{"compound": "zirconium sulfate (Zr(SO4)2)", "space_group": "Pnma", "method": "r2SCAN+rVV10", "bulk modulus K [GPa]": 90}
{"compound": "rock-salt zinc selenide", "method": "DFT-r2SCAN", "bulk modulus K [GPa]": 82, "observed": "ZnSe (F-43m): bulk modulus = 62.4 GPa"}
{"compound": "V6IrAs", "space_group": "Pm-3", "method": "DFT-r2SCAN", "bulk modulus K [GPa]": 225}
{"compound": "Pd3Se4", "space_group": "C2/m", "method": "r2SCAN+rVV10", "bulk modulus K [GPa]": 89}
{"compound": "thortveitite-type manganese pyroarsenate", "method": "r2SCAN+U", "bulk modulus K [GPa]": 112}
{"compound": "Mn5Si", "space_group": "C2/m", "method": "DFT-r2SCAN", "bulk modulus K [GPa]": 114}
{"compound": "Li3Rh2Zn4", "space_group": "P-3m1", "method": "DFT-r2SCAN", "bulk modulus K [GPa]": 90}
{"compound": "Ba3Bi2Te2S4", "space_group": "R-3m", "method": "r2SCAN+rVV10", "bulk modulus K [GPa]": 37}
{"compound": "rock-salt ScSb", "space_group": "Fm-3m", "method": "r2SCAN+rVV10", "bulk modulus K [GPa]": 73, "observed": "bulk modulus = 58 GPa (powder, synchrotron X-ray diffraction under pressure)"}
{"compound": "Co3AlSi5", "space_group": "Imm2", "method": "DFT-r2SCAN", "bulk modulus K [GPa]": 181}
{"compound": "Sr2BiRuO6", "space_group": "C2/m", "method": "r2SCAN+rVV10", "bulk modulus K [GPa]": 140}
{"compound": "TiFe5", "space_group": "F-43m", "method": "DFT-r2SCAN", "bulk modulus K [GPa]": 160}
{"compound": "Ni2PtSi4", "space_group": "C2/m", "method": "DFT-r2SCAN", "bulk modulus K [GPa]": 178}
{"compound": "InV3O9", "space_group": "C2/c", "method": "r2SCAN+rVV10", "bulk modulus K [GPa]": 32}
{"compound": "Sc4BiS2", "space_group": "P6_3/mmc", "method": "r2SCAN+rVV10", "bulk modulus K [GPa]": 82}
{"compound": "SrLuCuS3", "space_group": "Cmcm", "method": "DFT-r2SCAN", "bulk modulus K [GPa]": 62}
{"compound": "LiPd", "space_group": "P-6m2", "method": "DFT-r2SCAN", "bulk modulus K [GPa]": 88}
{"compound": "TaVGeC", "space_group": "P-3m1", "method": "DFT-r2SCAN", "bulk modulus K [GPa]": 205}
{"compound": "W7Mo24Cr", "space_group": "Fm-3m", "method": "DFT-r2SCAN", "bulk modulus K [GPa]": 281}
{"compound": "Cs2Ag2SnTe4", "space_group": "C222", "method": "r2SCAN+rVV10", "bulk modulus K [GPa]": 17}
{"compound": "TiV7", "space_group": "R-3m", "method": "DFT-PBEsol", "bulk modulus K [GPa]": 181}
{"compound": "Nb3N", "space_group": "Pnma", "method": "DFT (LDA)", "bulk modulus K [GPa]": 223}
{"compound": "CaReN3", "space_group": "C2/c", "method": "DFT-r2SCAN", "bulk modulus K [GPa]": 57}
{"compound": "NaBa2O", "space_group": "Cmme", "method": "DFT-r2SCAN", "bulk modulus K [GPa]": 10}